* tetragonal Mo1 Ta2 W3 (space group #123): r2SCAN+SOC average DOS within approximately ±0.2 eV of the Fermi level 0.409 states/eV per atom
* monoclinic Hg3 S2 Se1 (space group #15): PBEsol minimum optical phonon frequency ω_min at the Γ point (imaginary modes negative) -38.35 cm⁻¹
* rhombohedral Mn1 Ta2 Ti3 (space group #166): RPA@r2SCAN formation energy per atom -0.02 eV/atom
* monoclinic Ge1 K6 Pb1 Se6 (space group #8): TASK electron band mass 0.73 mₑ
* tetragonal Ca2 O1 Sn1 Sr1 (space group #123): r²SCAN mass density 4.177 g/cm³, average nearest-neighbor distance 2.660 Å, a-axis lattice constant 4.886 Å, c lattice constant 5.038 Å, mean Ca-site bond distance (CN = 2) 2.443 Å
* monoclinic S3 Se1 Te2 Zr3 (space group #8): rVV10 minimum optical phonon frequency ω_min at the Γ point (imaginary modes negative) 31.58 cm⁻¹
* rock-salt lead monoselenide: rev-vdW-DF2 calculated direct gap Eg,dir 0.340 eV; vs experiment: smallest direct gap = 0.29 eV (rocksalt, 300 K, direct)
* rhombohedral As1 Au1 Sr2 (space group #160): r²SCAN calculated bandgap 0.47 eV
* orthorhombic Mo1 S2 Se6 Ti2 W1 (space group #25), -1% (010) biaxial strain: r2SCAN+D3(BJ) minimum optical phonon frequency ω_min at the Γ point (imaginary modes negative) 22.57 cm⁻¹
* orthorhombic Nb1 W1 (space group #65): r²SCAN (remark: without LO-TO splitting) highest optical phonon frequency at Γ 231 cm⁻¹
* alpha-B (space group R-3m), +1.2% biaxial strain in the (0001) plane: MACE-MPA-0+D3(BJ) (machine-learned potential) cell volume per atom 7.1 Å^3/atom; vs experiment: unstrained B (R-3m): volume = 7.32 Å³/atom (diffraction)
* rhombohedral S3 Se2 Te1 Ti3 (space group #146): r2SCAN+D3(BJ) minimum optical phonon frequency ω_min at the Γ point (imaginary modes negative) 102.8 cm⁻¹
* monoclinic Be2 Se3 Zn1 (space group #9), biaxially strained by +3.6% in the (001) plane, cell otherwise fixed: PBEsol static k value 9.4
* rhombohedral B2 In1 Lu1 O6 (space group #148): OFR2 electron band mass 0.52 mₑ
* trigonal Hf1 S3 Se7 Zr4 (space group #156): r2SCAN+D3(BJ) cell volume per atom 24.6 Å^3/atom
* NbMoB2 (space group Amm2): r²SCAN formation energy per atom -0.70 eV/atom